Formula  Space group  System  Functional  Remark  Atomic volume [Å³/atom]  experimental value
Ba2AuS2Br  #166  -  DFT (r2SCAN)  -  37.9  -
Be2SnPbP4  #82  -  optPBE-vdW  -  20.9  -
C18H8N4S2  C2/m  at 1 GPa  rVV10  doubtful: the cell isn't fully relaxed  10.0  -
hexagonal dinickel silicide  -  -  DFT (r2SCAN)  -  10.7  volume = 10.22 Å³/atom (diffraction)
In7P6Sb  #160  -  GFN1-xTB (tight binding)  -  27.5  -
Li2HSbS4  #1  -  GAM  -  22.5  -
Sc3YN2  #194  P = 8 GPa  DFT (PBEsol)  -  15.2  -
GaPbIO6  #149  -  DFT (r2SCAN)  -  13.9  -
ordered Sn0.4Ge0.6S0.2Te0.8  #12  -  SevenNet-l3i5 (machine-learned potential)  -  27.9  -
TiPd7  #225  P = 3 GPa  GFN1-xTB (tight binding)  -  15.2  -
SrAlB2O6  #148  -  DFT (PBEsol)  -  10.8  -
Bi2In2Sb2Se9  #12  -  rev-vdW-DF2  -  27.5  -